{"formula": "AgAuO", "sg": "P4/mmm", "xc": "PBE", "remark": "without LO-TO splitting", "maximum zone-center phonon frequency (no LO-TO splitting) [cm⁻¹]": 412}
{"formula": "HfZrS3Se", "sg": "P3m1", "case": "+1% uniaxial strain along [0001]", "xc": "MACE-MPA-0+D3(BJ) (machine-learned potential)", "remark": "without LO-TO splitting", "maximum zone-center phonon frequency (no LO-TO splitting) [cm⁻¹]": 323}
{"formula": "KNbO3", "sg": "P4mm", "case": "+1.6% uniaxial strain along [100]", "xc": "r²SCAN+D3(BJ)", "remark": "without LO-TO splitting", "maximum zone-center phonon frequency (no LO-TO splitting) [cm⁻¹]": 592, "experiment": "unstrained KNbO3 (orthorhombic perovskite, Amm2): highest zone-centre phonon 602 cm⁻¹ (ceramic, 300 K, Raman scattering)"}
{"formula": "BaFe2PbO6", "sg": "P4/mmm", "xc": "MACE-MPA-0 (machine-learned potential)", "remark": "without LO-TO splitting", "maximum zone-center phonon frequency (no LO-TO splitting) [cm⁻¹]": 419}
{"formula": "TaMo₆", "sg": "Fmmm, orthorhombic", "xc": "EAM (force field)", "remark": "without LO-TO splitting", "maximum zone-center phonon frequency (no LO-TO splitting) [cm⁻¹]": 281}
{"formula": "CsCl-type ZrZn", "xc": "optB86b-vdW", "remark": "without LO-TO splitting", "maximum zone-center phonon frequency (no LO-TO splitting) [cm⁻¹]": 177}
{"formula": "Hf₂GeSiO₈", "sg": "I4̄, tetragonal", "xc": "MACE-MPA-0 (machine-learned potential)", "remark": "without LO-TO splitting", "maximum zone-center phonon frequency (no LO-TO splitting) [cm⁻¹]": 805}
{"formula": "CdHgCu₄Si₂Se₈", "sg": "Pm, monoclinic", "xc": "PET-OMat-S+D3(BJ) (machine-learned potential)", "remark": "without LO-TO splitting", "maximum zone-center phonon frequency (no LO-TO splitting) [cm⁻¹]": 408}
{"formula": "GaAlAsSb", "sg": "R3m", "xc": "rev-vdW-DF2", "remark": "without LO-TO splitting", "maximum zone-center phonon frequency (no LO-TO splitting) [cm⁻¹]": 345}
{"formula": "hexagonal HfB₂", "xc": "LDA", "remark": "without LO-TO splitting", "maximum zone-center phonon frequency (no LO-TO splitting) [cm⁻¹]": 837}
{"formula": "Pd₈In₃Sb", "sg": "P6̄m2, hexagonal", "xc": "MACE-MPA-0 (machine-learned potential)", "remark": "without LO-TO splitting", "maximum zone-center phonon frequency (no LO-TO splitting) [cm⁻¹]": 184}
{"formula": "InAl₂Sb₃", "sg": "P3m1, trigonal", "xc": "PBE", "remark": "without LO-TO splitting", "maximum zone-center phonon frequency (no LO-TO splitting) [cm⁻¹]": 308}
{"formula": "Pt2Al3", "sg": "P-3m1", "xc": "MACE-MPA-0 (machine-learned potential)", "remark": "without LO-TO splitting", "maximum zone-center phonon frequency (no LO-TO splitting) [cm⁻¹]": 335}
{"formula": "gamma-Ag₃SI", "xc": "r2SCAN", "remark": "without LO-TO splitting", "maximum zone-center phonon frequency (no LO-TO splitting) [cm⁻¹]": 247}
{"formula": "Ag7In5", "sg": "Imm2", "xc": "PET-OMat-S (machine-learned potential)", "remark": "without LO-TO splitting", "maximum zone-center phonon frequency (no LO-TO splitting) [cm⁻¹]": 160}
{"formula": "TiPbCSn", "sg": "Pmm2, orthorhombic", "xc": "MACE-MPA-0 (machine-learned potential)", "remark": "without LO-TO splitting", "maximum zone-center phonon frequency (no LO-TO splitting) [cm⁻¹]": 485}